{"formula": "CoHfSi₂W", "sg": "I4̄m2, #119", "case": "+3% equibiaxial strain in (001)", "xc": "PET-OMat-S (machine-learned potential)", "volume per atom [Å³ per atom]": 15.5}
{"formula": "orthorhombic PtSi", "sg": "Pnma", "case": "at 3 GPa", "xc": "GGA-PBEsol", "lattice parameter along the a axis [Å]": 5.556, "cell parameter along the b axis [Å]": 3.588, "c-axis lattice parameter [Å]": 5.888, "crystal density [g cm⁻³]": 12.63, "mean nearest-neighbor separation [Å]": 2.417, "shortest bond length from Si to its first coordination sphere [Å]": 2.417, "experiment": "PtSi (MnP type, Pnma) at ambient pressure: density 12.394 g/cm³ (X-ray density); PtSi (Pnma): a = 5.595, b = 3.603, c = 5.932 Å (diffraction, on the paper's own axes)"}
{"formula": "LuO₇ScSi₂", "sg": "C2, #5", "xc": "GGA-PBEsol", "CBM effective mass [mₑ]": 2.03}
{"formula": "gallium monoselenide", "case": "two-dimensional crystal, biaxially strained in plane by -1.2%", "xc": "AM05", "strain energy [meV/atom]": 2.446, "average in-plane stress σ_2D (+ tensile, − compressive) [N/m]": -1.086}
{"formula": "MoN₂Nb", "sg": "Pmm2, #25", "case": "-1.2% equibiaxial strain in (001)", "xc": "GGA-PBEsol", "lattice parameter along the a axis [Å]": 2.799, "cell parameter along the b axis [Å]": 2.851, "c-axis lattice parameter [Å]": 5.037, "crystal density [g cm⁻³]": 8.959, "mean nearest-neighbor separation [Å]": 2.167, "shortest bond length from N to its first coordination sphere [Å]": 2.162}
{"formula": "Li₂MoO₄Ti", "sg": "P6̄m2, #187", "xc": "GGA-PBEsol", "volume per atom [Å³ per atom]": 8.9}
{"formula": "AsBGa₂Sb₂", "sg": "P3m1, #156", "xc": "PET-MAD-S 1.6 (machine-learned potential)", "remark": "without LO-TO splitting", "highest phonon wavenumber at q = 0 (without LO–TO splitting) [cm⁻¹]": 592}
{"formula": "PbSe₂Zn", "sg": "P3m1, #156", "xc": "PET-MAD-S 1.6 (machine-learned potential)", "remark": "doubtful: it relaxed to a cell whose proportions differ from the given one's by over 8%", "volume per atom [Å³ per atom]": 27.2}
{"formula": "HfSe2", "case": "sheet, -1% biaxial strain in its plane", "xc": "r2SCAN+SOC", "CBM depth below vacuum [eV]": 5.45}
{"formula": "Ta2NbC3", "sg": "P-62c", "case": "on the lattice of Ta2NbN3", "xc": "PET-OMat-S (machine-learned potential)", "bulk modulus B [GPa]": 321}
{"formula": "CMo₃N₃Ti", "sg": "P3m1, #156", "xc": "GGA-PBEsol", "formation energy per atom [eV/atom]": -0.83}
{"formula": "GeMg₂O₆Ti", "sg": "R3, #146", "xc": "PBE0", "theoretical electronic band gap [eV]": 5.78}
{"formula": "SnTe₄Zr", "sg": "P4̄m2, #115", "xc": "GGA-PBE", "crystal density [g cm⁻³]": 6.193, "mean nearest-neighbor separation [Å]": 2.953, "lattice parameter along the a axis [Å]": 5.007, "c-axis lattice parameter [Å]": 7.704, "mean distance d_avg of the 2 nearest atoms from the Te site [Å]": 2.953}
{"formula": "O₆Si₂Zr", "sg": "C222, #21", "case": "-1.2% equibiaxial strain in (001)", "xc": "DFT-LDA", "theoretical electronic band gap [eV]": 4.83}
{"formula": "ordered In₀.₄Ga₀.₆N", "sg": "R3m, #160", "case": "(0001) plane strained biaxially by +2%, remaining dimensions unchanged", "xc": "GGA-PBEsol", "strain energy [meV/atom]": 11.40, "average in-plane stress (tensile positive) [GPa]": 6.866}
{"formula": "Cd2HgS2Se", "sg": "P3m1", "case": "at 2 GPa", "xc": "SevenNet-0+D3(BJ) (machine-learned potential)", "volume per atom [Å³ per atom]": 25.8}